Task: estimate the PBE result for the zinc(II) selenide(110) surface (12.2 Å thick film).
Answer: electron affinity 4.04 eV
Experimentally, it has an electron affinity of 4.12 eV ((110) face, photoemission ionisation energy minus band gap).

Q: What does HSE06@PBE give for the rock salt calcium selenide(001) surface (Fm-3m) (11.8 Å thick film)?
A: The electron affinity is 2.10 eV.
Experiment gives CaSe (Fm-3m) an electron affinity of 2.32 eV (temperature dependence of conductivity and thermionic emission).